Calculations on LaFCl2 [R3m] with SevenNet-l3i5+D3(BJ) (machine-learned potential) yield a volume of 23.4 Å³/atom.

Calculations on B3P2Sb [Imm2] (at 2 GPa) with r²SCAN yield a lowest optical phonon at the zone centre (negative if imaginary) of 184.2 cm⁻¹, a mean lattice thermal conductivity at 300 K of 152.1 W/(m K) and a mean lattice thermal conductivity at 300 K with a single isotope of each element of 170.1 W/(m K).

With GGA-PBEsol, we obtain for Cu2AlGa3O8 [R-3m] a volume of 10.1 Å³/atom.

With HSE, we obtain for ZrCu4Ga [F-43m] an energy of formation of -0.13 eV/atom.

Experiment gives unstrained Cu3N (Pm-3m) a volume of 13.87 Å³/atom (diffraction). With r²SCAN, we obtain for cubic Cu3N (-1.5% uniaxial strain along [111]) a volume of 13.6 Å³/atom.

In experiments on TlBiS2 (R-3m), the volume is 26.59 Å³/atom (295 K, diffraction). With HSE, we obtain for TlBiS2 [R3m] a volume of 27.7 Å³/atom.

Calculations on CuAgS4O10 [P-1] with MACE-MPA-0+D3(BJ) (machine-learned potential) yield a volume of 15.1 Å³/atom.

With rSCAN, we obtain for TiNb3C4 [Pm-3m] (on the lattice of Nb3CrC4) a computed band gap of 0.00 eV.

Calculations on MgCd2O3 [P3m1] with r²SCAN0 yield a computed band gap of 2.53 eV.

With HSE, we obtain for Cr3N2 [R-3m] a density of states within about 0.2 eV of the Fermi level of 0.447 states/eV per atom.

Calculations on AgGa2AsS2 [I-4m2] with r²SCAN+D4+SOC yield a computed band gap of 0.66 eV.

With r²SCAN, we obtain for Y3Sc2InN6 [C2/m] a volume of 13.3 Å³/atom.